Simulation summary

a (11-20)-oriented alpha-AlH3 surface (6.6-Å-thick slab) was studied in HSE06, where its IP equals 7.0 eV.
The (110) surface of zinc-blende ZnSe in F-43m (6.0 Å film) was studied in PBE, where its IP equals 5.7 eV. In the lab, it shows an ionisation energy of 6.82 eV ((110) face).